Computed values

## WMoSe4, two-dimensional (2D) nanosheet
WC results
calculated Eg: 1.56 eV

## CdZrO3 (R3c), under uniaxial strain of +3% in the [1-100] direction
HSE06@PBE results
calculated Eg: 4.04 eV

## BaPdNiAs2 (I-4m2)
vdW-DF results
calculated Eg: 0.00 eV

## Ta2O5 (I4/mmm)
HSE06@PBE results
calculated Eg: 3.46 eV
expt.: Ta2O5 (phase not stated): band gap = 3.9 eV

## AlSiGeTaO8 (I-4m2), +1% equibiaxial strain in (001), other strain components zero
HSE06@PBE results
calculated Eg: 5.68 eV

## Hf3VCN3 (I4mm)
GGA-PBE results
remark: doubtful
calculated Eg: 0.00 eV

## AgBiO2 (P4mm)
vdW-DF-cx results
calculated Eg: 0.00 eV

## W3ReSe8 (P-6m2), at 4.5 GPa
r2SCAN+rVV10 results
calculated Eg: 0.00 eV

## Ga2PAs (P3m1), on the lattice of In2PAs
HSE06 results
calculated Eg: 0.00 eV
expt.: unstrained Ga2PAs (alloy, F-43m): band gap = 2.0 eV (300 K)

## α-CsSnI3 (Pm-3m), +0.8% uniaxial strain along [001]
GGA-PBE results
calculated Eg: 0.52 eV

## HfSeTe, two-dimensional (2D) nanosheet, under an in-plane biaxial strain of +1.5%
GGA-PBEsol results
calculated Eg: 0.00 eV

## LiCo3C (Pm-3m), spin-restricted
RPBE results
calculated Eg: 0.00 eV

## Pt4GeSi3 (Pm), -3.6% equibiaxial strain in (100), other strain components zero
GGA-PBEsol results
calculated Eg: 0.00 eV

## BiAlPAs (P3m1), on the lattice of InAlPAs
TPSS results
calculated Eg: 0.00 eV

## Gd2O2S (I4/mmm)
GGA-PBEsol results
calculated Eg: 2.24 eV
expt.: Gd2O2S (P-3m1): optical gap = 4.6 eV (roughly, at an unstated temperature)

## BaSrHfZrO6 (P42/m)
HSE06 results
calculated Eg: 5.20 eV

## Sc2Ge2Te5 (P-3m1)
HSE06 results
calculated Eg: 1.04 eV

## Si3C2Ge (Imm2), +0.8% uniaxial strain along [100]
GGA-PBEsol results
calculated Eg: 0.00 eV

## Zn5S4Te (I-4m2)
GGA-PBE results
calculated Eg: 0.94 eV

## LiMg6AlO8 (P4/mmm)
mBJ results
calculated Eg: 5.39 eV

## GeSi3 (Cm), -3% (001) biaxial strain
HSE06@PBE results
calculated Eg: 0.72 eV

## KCaCO3F (P-6m2), -1% (0001) biaxial strain
r²SCAN results
calculated Eg: 4.98 eV

## Pb4MgSnTe6 (P-3m1)
PBE0 results
calculated Eg: 1.57 eV

## wurtzite InAs (P63mc), +1% (11-20) biaxial strain
PBE+D3 results
calculated Eg: 0.00 eV
expt.: InAs (wurtzite, P63mc): band gap = 0.44 eV (nanostructure, 300 K, polarized photocurrent spectroscopy)